Calculated properties

Compound  Symmetry  Functional  Electron-phonon mass enhancement parameter λ  experimental value
YAg2In  Fm-3m  linear response in PBEsol  0.40  -
LiTiAl<sub>6</sub>  No. 225  linear response in PBEsol  0.29  -
Lu2Au3  I4/mmm  linear response in PBEsol  0.34  -
LiRuGa<sub>2</sub>  No. 225  linear response in PBEsol  0.69  -
Li<sub>3</sub>Al  No. 225  linear response in PBEsol  0.51  -
LiTaRu<sub>2</sub>  No. 225  linear response in PBEsol  0.52  -
Li2IrAl  F-43m  linear response in PBEsol  0.25  -
LiOsAl<sub>2</sub>  No. 225  linear response in PBEsol  0.40  -
LaAg<sub>5</sub>  No. 216  linear response in PBEsol  0.26  -
A15 Nb3Sn  Pm-3n  linear response in PBEsol  2.69  electron–phonon coupling constant 1.57 (integral of a published tunnelling spectral function)
Nb<sub>3</sub>Si<sub>2</sub>  No. 127  linear response in PBEsol  0.67  -
PdGaSb  F-43m  linear response in PBEsol  0.57  -
ScNb<sub>2</sub>Ru<sub>3</sub>  No. 164  linear response in PBEsol  0.55  -
SrGa  No. 63  linear response in PBEsol  0.55  -
MgCu2-type HfMo<sub>2</sub>  -  linear response in PBEsol  0.28  -
TiCu<sub>4</sub>Ag  No. 216  linear response in PBEsol  0.65  -
Rb4BaSrAg2  R3m  linear response in PBEsol  0.15  -
SrPtN  No. 131  linear response in PBEsol  0.09  -
TbSc4S5  R-3m  linear response in r²SCAN  0.86  -
ZrSiS  No. 139  linear response in PBEsol  0.30  -
ScCuSi  P63mc  linear response in PBEsol  0.07  -
BaAgAu  No. 187  linear response in PBEsol  0.25  -
TcIrB<sub>4</sub>  No. 25  linear response in PBEsol  0.68  -
LiAgAl<sub>2</sub>  No. 123  linear response in PBEsol  0.37  -